First-principles data

RaY2PdO5 in P4/mbm
functional: HSE06
calculated band gap: 3.80 eV

orthorhombic PdFr₂P₂ in Cmcm
functional: HSE06
calculated band gap: 1.41 eV

tetragonal SnPdPt₂ in I4̄m2
functional: HSE06
calculated band gap: 0.00 eV

triclinic C₂₁H₁₄BrClN₂ in P1̄
functional: HSE06
calculated band gap: 4.02 eV

tetragonal UDyBa₂O₆ in I4/m
functional: HSE06
remark: 4f levels left out
calculated band gap: 4.01 eV

triclinic C₁₆H₃₂In₂N₄ in P1̄
functional: HSE06
calculated band gap: 5.14 eV

tetragonal Ni₂YGeP in I4mm
functional: r²SCAN
calculated band gap: 0.00 eV

monoclinic MnGe₂Br₆ in C2/m
functional: HSE06
calculated band gap: 3.19 eV

Rb2LiNbSe4 in Fddd
functional: HSE06
calculated band gap: 2.46 eV

rhombohedral NpTlNa₂Cl₆ in R3
functional: HSE06
calculated band gap: 3.82 eV

Mg3Zn9Ga2 in Immm
functional: r²SCAN
calculated band gap: 0.00 eV

CsPt2Se3 in R-3m
functional: HSE06
calculated band gap: 1.76 eV

monoclinic ZrCaNa₂Se₄ in P2/m
functional: r2SCAN+rVV10
calculated band gap: 0.96 eV

triclinic C₇H₁₅BF₃N₃O₃S in P1̄
functional: HSE06
calculated band gap: 6.15 eV

Be5Te3Se2 in I-4m2
functional: HSE06
calculated band gap: 2.66 eV

hexagonal AlCsF₄ in P6̄2m
functional: HSE06
calculated band gap: 9.33 eV

OsOI2Cl in C2/m
functional: HSE06
calculated band gap: 0.00 eV

tetragonal VNb₂Sb in P4₂/mmc
functional: r²SCAN
calculated band gap: 0.00 eV

tetragonal Hg₂AgTlS₄ in I4̄2m
functional: HSE06
calculated band gap: 0.38 eV

monoclinic PdNiLa₂O₆ in C2/m
functional: HSE06
calculated band gap: 2.89 eV

orthorhombic GaInS₃ in Cmc2₁
functional: HSE06
calculated band gap: 2.77 eV
experiment: GaInS3 (P61): band gap = 2.73 eV (imaging spectroscopic ellipsometry)

monoclinic C₄H₁₂N₂O₉SU in C2/m
functional: r2SCAN+rVV10
calculated band gap: 2.74 eV

Rb2C2 in Pnma
functional: HSE06
calculated band gap: 4.87 eV

triclinic C₃₀H₃₀CoN₄O₁₀ in P1̄
functional: HSE06
calculated band gap: 2.68 eV

trigonal PdBaSeO₆ in P312
functional: HSE06
calculated band gap: 3.24 eV

Na3LiPa2Te6 in C2/m
functional: HSE06
calculated band gap: 2.25 eV

trigonal PtSrGeO₆ in P3̄1c
functional: HSE06
calculated band gap: 0.45 eV

triclinic Zr₇CeO₁₆ in P1
functional: HSE06
calculated band gap: 3.86 eV

trigonal NaKTeO₃ in P3̄
functional: HSE06
calculated band gap: 4.69 eV

tetragonal RbGaN₄H₈ in P4/n
functional: r2SCAN+rVV10
calculated band gap: 3.96 eV

monoclinic Pd₂BaSb₂ in P2₁/m
functional: r2SCAN+rVV10
calculated band gap: 0.00 eV

monoclinic C₁₄H₁₈MgO in C2/c
functional: HSE06
calculated band gap: 5.01 eV